LaBi3Te6 [P21/m]
functional: r2SCAN+rVV10
mass density: 7.14 g cm⁻³
energy above the convex hull of competing phases: 27 meV atom⁻¹
cohesive energy: 3.34 eV atom⁻¹

cubic GaMn3C [Pm-3m]
functional: r²SCAN
maximum local magnetic moment: 3.07 μ_B
net magnetization: 0.00 T
unsigned degree of spin polarisation at EF: 0.00 %
min(E_non-FM) − EFM: -16 meV per magnetic atom
observed: ordered moment = 1.8 μB (for Mn, neutron diffraction), saturation moment per atom = 0.6622 μB (powder, in a saturating field, 4.2 K, high-field magnetisation)

scheelite-type ZnCaF4
functional: r2SCAN+rVV10
magnetic moment per atom: 0.00 μB/atom

BeGeP2 [I-42d]
functional: r²SCAN
mass density: 3.40 g cm⁻³
energy above the convex hull of competing phases: -40 meV atom⁻¹
cohesive energy: 3.95 eV atom⁻¹

Ruddlesden–Popper antiperovskite Li7O2Br3
functional: r²SCAN
mass density: 3.18 g cm⁻³
energy above the convex hull of competing phases: 23 meV atom⁻¹
cohesive energy: 3.57 eV atom⁻¹

L21 InCu2Lu
functional: r2SCAN+rVV10
average volume per atom: 16.9 A^3/atom
observed: volume = 17.24 Å³/atom (diffraction)

hexagonal AlMnB4 [P6/mmm]
functional: r²SCAN
average volume per atom: 8.4 A^3/atom

rhombohedral Co8NbHf3 [R3m], j: 0.0, double counting: fixed, bands: r2scan, kelvin: 600
functional: r2SCAN+DMFT at 600 K with J = 0 eV and a fixed double counting, paramagnetic
charge gap of the paramagnetic DMFT solution: 0.0 eV
mass enhancement m*/m from DFT+DMFT: 1.30
DMFT Sommerfeld coefficient Cel/T per formula unit: 50.9 mJ/(mol K²)
largest long-lived local moment of the paramagnet along a single axis from dynamical mean-field theory: 0.12 μ_B
largest DMFT instantaneous local moment m_inst along the spin quantisation axis: 1.616 μ_B

Fe8Ir [I4/mmm]
functional: r²SCAN
magnetic moment per atom: 2.50 μB/atom

tetragonal Ba4SbAsO [I4mm]
functional: r2SCAN+rVV10
modulus of rigidity (G): 21 GPa
Young's modulus: 52 GPa

monoclinic CoSbAs [P21/c]
functional: r²SCAN
modulus of rigidity (G): 91 GPa
Young's modulus: 219 GPa

distorted infinite-layer FeCaO2
functional: r2SCAN+U
compression modulus: 113 GPa

orthorhombic PrLiSb [Pnma], (101) facet
functional: r²SCAN
electron work function: 3.28 eV

K2Na2Gd4Nb2O13 [C2/c]
functional: r²SCAN
modulus of rigidity (G): 47 GPa
Young's modulus: 122 GPa

MgHgTe2 [R3m]
functional: the RPA on the bulk modulus (on r2SCAN's orbitals)
B0 (RPA): 41 GPa

monoclinic SnCdAg2Se2S2 [C2]
functional: r²SCAN
formation energy from the elements: -0.43 eV atom⁻¹

rhombohedral Rb3CO3F [R-3c]
functional: r²SCAN
average volume per atom: 18.7 A^3/atom
observed: volume = 18.92 Å³/atom (diffraction)

hexagonal Ti3HgN2 [P63/mmc], (10-12) facet
functional: r²SCAN
electron work function: 3.47 eV

orthorhombic Cr4Ti2Si5 [Ibam]
functional: r²SCAN
maximum local magnetic moment: 1.24 μ_B
net magnetization: 0.00 T
unsigned degree of spin polarisation at EF: 0.00 %
min(E_non-FM) − EFM: -23 meV per magnetic atom

tetragonal Ni4HfAs2 [P42/mnm]
functional: r²SCAN
formation energy from the elements: -0.51 eV atom⁻¹

Ba3Mo2O8 [C2/c], (310) surface
functional: r²SCAN
E_surf: 0.56 J/m^2

PaN [Fm-3m]
functional: GGA-PBEsol
formation energy from the elements: -1.75 eV atom⁻¹

TlCr3S5 [C2/m]
functional: r2SCAN+DMFT at 600 K with a fixed double counting, paramagnetic
largest DMFT instantaneous local moment m_inst along the spin quantisation axis: 3.25 μ_B
largest long-lived local moment of the paramagnet along a single axis from dynamical mean-field theory: 3.00 μ_B

Pr2IrSi3 [P6/mmm], (10-11) surface
functional: r²SCAN
electron work function: 3.13 eV

orthorhombic RhTiAs [Pnma], (101) facet
functional: r²SCAN
E_surf: 1.77 J/m^2

C3H8S2 [P21/c]
functional: r2SCAN+D4
formation energy from the elements: -0.13 eV atom⁻¹

rhombohedral Sr3B2O6 [R-3c]
functional: HSE
calculated band gap: 6.29 eV

LiCuO2 [C2/m]
functional: r²SCAN
magnetic moment per atom: 0.00 μB/atom

kotulskite (PdTe) [P63/mmc]
functional: r²SCAN
modulus of rigidity (G): 20 GPa
Young's modulus: 56 GPa

Gd2CdSe4 [Fd-3m]
functional: r2SCAN+rVV10
mass density: 6.05 g cm⁻³
energy above the convex hull of competing phases: 34 meV atom⁻¹
cohesive energy: 4.67 eV atom⁻¹
observed: Gd2CdSe4 (Th3P4 type, I-43d): density = 6.94 g/cm³

orthorhombic AlMgH5 [C2221]
functional: r²SCAN
modulus of rigidity (G): 38 GPa
Young's modulus: 91 GPa

triclinic LiBaP3O9·3H2O [P-1]
functional: an optimally tuned hybrid (PBE-based)
SR exact-exchange weight from optimal tuning: 45.4 %
WF spread Ω for the orbital used to tune the hybrid: 0.75 Å²